Simulation summary

Crystal & Symmetry & Case & experiment & Theory & Remark & Result \\
\hline
Ni$_6$Ga$_2$In & C2/m, no. 12 & - & - & PET-OMat-S (machine-learned potential) & - & cell volume per atom 12.6 A^3/atom \\
silver indium sulfide & R$\bar{3}$m, no. 166 & 4 GPa & AgInS2 (R-3m) at ambient pressure: volume = 19.76 Å³/atom (diffraction) & DFT-HSE06 & - & cell volume per atom 19.1 A^3/atom \\
URuAl$_5$ & P4/mmm, no. 123 & - & - & MACE-MPA-0 (machine-learned potential) & not the ground state & Hill shear modulus 75.50 GPa; E$_{Hill}$ 183.3 GPa; elastic stiffness coefficient c$_{11}$ 194.4 GPa; elastic stiffness coefficient c$_{12}$ 41.67 GPa; elastic stiffness coefficient c$_{13}$ 71.20 GPa; elastic stiffness coefficient c$_{33}$ 208.9 GPa \\
SnGe2SiSe8 & P-4 & +0.5% biaxial strain in the (100) plane & - & PBEsol+D3 & - & theoretical minimum direct band gap 1.733 eV \\
GdAgOSe & P4/nmm, no. 129 & - & - & TASK & - & magnetic moment 1.75 μ_B/atom \\
LiVPtZn & F$\bar{4}$3m, no. 216 & - & - & DFT (LDA) & - & Hill shear modulus 74.99 GPa; E$_{Hill}$ 196.2 GPa; elastic stiffness coefficient c$_{11}$ 215.4 GPa; elastic stiffness coefficient c$_{12}$ 147.7 GPa; elastic stiffness coefficient c$_{44}$ 126.8 GPa; ν (Hill average) 0.308 \\
Ru$_2$CuAl$_6$ & C2/m, no. 12 & Immm atomic arrangement & - & DFT-r2SCAN & - & cell parameter a 7.160 Å; cell length b 12.28 Å; unit-cell edge length c 4.113 Å; volumetric mass density 4.795 g/cc; ⟨d$_{NN}$⟩ 2.500 Å \\
FeCoPt$_6$ & I4/mmm, no. 139 & - & - & DFT-r2SCAN & - & cell volume per atom 14.5 A^3/atom \\
NbWFe2Co8 & P-4m2 & - & - & DFT-r2SCAN & - & magnetic moment 1.36 μ_B/atom \\
CaSn$_2$Zn$_3$O$_6$ & P4mm, no. 99 & - & - & r²SCAN+D3(BJ) & - & enthalpy of formation -1.57 eV per atom \\
In$_7$NAs$_3$Sb$_3$ & R3m, no. 160 & - & - & DFT-r2SCAN & - & cell volume per atom 29.4 A^3/atom \\
CaSc2O4 & Pnma & +3.6% shear strain between [100] and [010] & - & PET-OMat-S (machine-learned potential) & - & E$_{strain}$ 3.326 meV atom⁻¹; shear stress component 2.447 GPa \\
manganese carbodiimide & P6$_3$/mmc, no. 194 & - & - & r²SCAN-L & not the ground state & cell volume per atom 11.5 A^3/atom \\
C$_{11}$H$_{20}$N$_2$O$_3$ & P1, no. 1 & - & - & r²SCAN+D3(BJ) & doubtful: it includes the strain energy of another functional's geometry & enthalpy of formation -0.35 eV per atom \\
Rh$_3$Zn$_2$Sb & P$\bar{3}$m1, no. 164 & uniaxial strain ε = -0.8% along [11$\bar{2}$0] & - & DFT (LDA) & - & average DOS within approximately ±0.2 eV of the Fermi level 0.466 states/eV per atom; uniaxial normal stress (compression negative) -0.454 GPa \\
FeRh3Ni3 & I4mm & - & - & DFT-HSE06 & doubtful: the cell isn't fully relaxed & enthalpy of formation -0.10 eV per atom \\